{"formula": "C4 Hf2 Ti1 W1 (11-20)", "sg": "No. 160", "case": "7.9 Å film", "xc": "HSE12s", "electron work function [eV]": 3.77}
{"formula": "Cs1 I3 V1", "sg": "No. 194", "case": "neutral interstitial vanadium, 30-atom cell, from the pure elements", "xc": "PBEsol", "remark": "not the ground state", "formation energy [eV]": 1.85}
{"formula": "Mo2 S7 Ta2 Te1", "sg": "No. 156", "case": "Ta_Mo[0] (site 2 of 2), 36-atom cell, from the pure elements", "xc": "HSE06+D3(BJ)", "remark": "doubtful: it includes the strain energy of another functional's geometry", "formation energy [eV]": -0.84}
{"formula": "scheelite-type calcium molybdate", "case": "Al_Mo, 12.5% Al", "xc": "HISS", "calculated HOMO-LUMO gap [eV]": 1.119, "total magnetic moment per cell [Bohr magnetons]": 3, "maximum local spin moment [Bohr magnetons]": 0.632}
{"formula": "C3 Nb3 Ti1", "sg": "No. 160", "case": "N_i[0], 28-atom cell", "xc": "r2SCAN", "largest displacement magnitude among host-lattice atoms [Å]": 0.138}
{"formula": "Ba1 Co1 Ga6", "sg": "No. 123", "case": "Zn_Ga (next to 5 Ga), 16.7% Zn", "xc": "r2SCAN", "unit cell dimension a [Å]": 4.295, "mean dopant-site bond length (CN = 5) [Å]": 2.625, "relative change in mean atomic volume [%]": -0.616}
{"formula": "Mo2Re2S5Te3", "sg": "Pm", "xc": "PBEsol+DMFT", "maximum dynamically screened moment of a d shell in the paramagnetic state [Bohr magnetons]": 0.130, "maximum equal-time d-shell moment [Bohr magnetons]": 1.768}
{"formula": "B20 RuGe", "sg": "No. 198", "case": "Li_Ru, 6.25% Li", "xc": "HSE06", "calculated maximum bandgap in the neighbourhood of the Fermi energy [eV]": 0.479, "calculated HOMO-LUMO gap [eV]": 0.000, "measured": "undoped RuGe (B20 cubic, P213): band gap = 0.15 eV (ceramic, electrical resistivity)"}
{"formula": "Hf1 Nb1 Ta1 (1 0 0)", "sg": "No. 107", "case": "8.4 Å film", "xc": "HISS", "electron work function [eV]": 3.29}
{"formula": "Co1 Fe2 Pd3 (1 1 0)", "sg": "No. 123", "case": "7.5 Å film", "xc": "vdW-DF-C09", "DOS near EF (about ±0.2 eV) [states/eV per atom]": 1.141, "degree of spin polarisation around EF [%]": -79.10, "maximum local spin moment [Bohr magnetons]": 3.167}
{"formula": "Co3 Cu3 Ni2", "sg": "No. 10", "xc": "HSE06", "remark": "doubtful: it includes the strain energy of another functional's geometry", "E_form [eV per atom]": 0.02}
{"formula": "C2 Cr3 Ga1", "sg": "No. 194", "case": "V_C[0], 48-atom cell, from the pure elements", "xc": "r2SCAN", "formation energy [eV]": 1.33}